Calculated properties

compound	space group	system	method	V/N [Å3/atom]	expt.
As₆Ga₅In₃P₂	R3m, #160	-	r2SCANh	24	-
AlAsSe₃	C2/m, #12	-	r2SCAN+D3(BJ)	26	-
NbSe₈Ta₃	R3̄m, #166	-	rVV10	23	-
GaIn₂N₃	Pm, #6	-	SOGGA11	14	-
beta-cristobalite SiO2	I-42d	+2% uniaxial strain along [100]	Tersoff (force field)	16	unstrained SiO2 (P3221): volume = 12.55 Å³/atom (diffraction)
AlAu₂	Fm3̄m, #225	-	HSE06	18	-
AlPd₆Ta	P4/mmm, #123	-	EAM (force field)	15	-
lead diselenide	Pnnm, #58	-	sX-LDA	31	-